DFT results

DFT (r2SCAN) run on cotunnite (PbCl2) finished: lattice constant a = 7.659 Å, lattice parameter b = 4.549 Å, lattice parameter c = 9.163 Å [experiment: a = 7.608, b = 4.525, c = 9.03 Å (diffraction, on the paper's own axes)]
PBE+D3 run on monoclinic As2Se3 (P21/c, #14), atomically thin sheet, 2 layers finished: ionization potential = 5.1 eV
PET-MAD-S 1.6 (machine-learned potential) run on rhombohedral Pt4KCsSe6 (R3m, #160) finished: incompressibility = 25 GPa
PBE0@PBE run on monoclinic MoSTe (Cm, #8), atomically thin sheet, 2 layers finished: theoretical VBM–CBM gap = 2.1 eV
DFT (r2SCAN) run on half-Heusler SnCuMg, point defect B_i (q = 0), 24-atom cell, from the pure elements finished: E_form = 3.0 eV
DFT (r2SCAN) run on cubic Si7Ge (P-43m, #215) finished: volume per atom = 20 Å³ per atom
hybrid DFT (HSE06) run on hexagonal PtMoTe4 (P-6m2, #187), point defect Fe_Mo, 1 in 4 finished: total magnetic moment per cell = 2.923 μ_B, max. atomic spin moment ms = 3.414 μ_B
HSE06@PBE run on alpha-CdSO4 (Pmn21, #31), (100) face, 9.8 Å film finished: ionization potential = 9.0 eV
rev-vdW-DF2 run on SnMoS4 (P-6m2), neutral Mo vacancy, 24-atom cell (remark: doubtful: the moment doesn't fit the electron count, so bands are partly filled on this k-mesh) finished: total magnetic moment per cell = 1.792 μ_B, max. atomic spin moment ms = 0.208 μ_B
DFT (PBEsol) run on trigonal HgCd2Te3 (P3m1, #156) finished: lattice constant a = 4.600 Å, lattice parameter c = 11.25 Å
DFT (PBEsol) run on tetragonal AuIrMn2 (P4/mmm, #123), (110) face, 7.9 Å film (remark: not the ground state) finished: theoretical VBM–CBM gap = 0.0 eV
PBE0@PBE run on tetradymite-type Bi2Se2Te finished: theoretical direct gap Eg,dir = 1.478 eV [experiment: Bi2Se2Te (alloy, R-3m): band gap 0.25 eV (ARPES at 10-80 K)]